Calculations on Pd2In3 in P-3m1 with r²SCAN (remark: doubtful: it includes the strain energy of another functional's geometry) yield a ΔEf of -0.5 eV per atom. In the lab, Pd2In3 (P-3m1) shows a formation enthalpy of -285 kJ/mol (300 K, high-temperature direct drop calorimetry).

Calculations on RuMoN2 in P3m1 with GGA-PBEsol (remark: doubtful: it includes the strain energy of another functional's geometry) yield a ΔEf of 0.0 eV per atom.

Calculations on ordered FeSe0.5S0.5 in Pmc2_1 with MACE-MPA-0 (machine-learned potential) yield a ΔEf of -0.2 eV per atom.

With PET-OMat-S (machine-learned potential), we obtain for In4Ga3P6As in R3m a ΔEf of -0.3 eV per atom.